Computed values

When CrRh6Sn (P4/mmm) is calculated with MS1, the volume is 14.1 Å³/atom.
We ran PBEsol on LaAg2Cd2 (I4/mmm) and found that its volume is 23.2 Å³/atom.
We ran PET-OMat-S (machine-learned potential) on cubic perovskite AgNiF3 (Pm-3m) and found that its volume is 12.9 Å³/atom.
When BaCu2O2 (I41/amd) (+2% uniaxial strain along [001]) is calculated with HSE06, the volume is 16.7 Å³/atom. Measurements on unstrained BaCu2O2 (I41/amd) find a volume of 16.48 Å³/atom (diffraction).
We ran PBEsol on LiYNiSn (F-43m) and found that its volume is 16.9 Å³/atom.
We ran HSE06 on Au2PSe (R-3m) and found that its volume is 18.5 Å³/atom.
We ran SevenNet-0+D3(BJ) (machine-learned potential) on CAl4I6O (R3m) and found that its volume is 34.5 Å³/atom.
We ran rev-vdW-DF2 on dibismuth triselenide (C2/m) (pressurized to 3 GPa) and found that its volume is 26.2 Å³/atom. Measurements on Bi2Se3 (R-3m) at ambient pressure find a volume of 28.38 Å³/atom (diffraction).
We ran r²SCAN+D3(BJ) on C8H8Cl4 (P21/c) and found that its volume is 12.0 Å³/atom.
We ran SCAN+rVV10 on Au5AgSb (P4/mmm) (-1.5% isotropic strain within the (100) plane) and found that its volume is 18.9 Å³/atom.
When Cs2RbTaS2Se2 (Ccc2) is calculated with PBEsol, the volume is 36.3 Å³/atom.
We ran PBEsol on NaAg2AlBr6 (Fm-3m) and found that its volume is 27.5 Å³/atom.
When Au4Ag (I4/m) is calculated with EAM (force field), the volume is 16.8 Å³/atom.
We ran HSE06 on plutonium antimonide (Fm-3m) and found that its volume is 31.8 Å³/atom. As measured, it has a volume of 30.15 Å³/atom (diffraction).
We ran PBEsol on IrSn2 (Fm-3m) (+1.6% isotropic strain within the (001) plane) and found that its volume is 21.5 Å³/atom. In experiments on unstrained IrSn2 (Fm-3m), the volume is 21.22 Å³/atom (diffraction).
When CrReO6 (P4/mmm) is calculated with PBEsol, the volume is 12.5 Å³/atom.
When Ti4Pd3Au (Pm) is calculated with MACE-MPA-0 (machine-learned potential), the volume is 16.1 Å³/atom.
We ran HSE06 on ordered Mg0.25Cd0.5Hg0.25Te (P3m1) (P3m1 ordering, 40% unlike pairs) and found that its volume is 35.0 Å³/atom.
When ordered In0.5Ga0.5Sb (P3m1) is calculated with PET-OMat-S (machine-learned potential), the volume is 33.4 Å³/atom.
We ran PBEsol on Ge2Si (P63/mmc) and found that its volume is 17.1 Å³/atom.
When WMo11 (Immm) is calculated with r2SCAN, the volume is 15.7 Å³/atom.
When Ir3PtCu (R3m) (at 2.5 GPa) is calculated with PBEsol, the volume is 13.7 Å³/atom.
We ran PBEsol on ordered Mg0.5Zn0.25Cd0.25O (P-1) and found that its volume is 10.4 Å³/atom.
We ran PBEsol on CePt2P2 (I4/mmm) and found that its volume is 16.8 Å³/atom.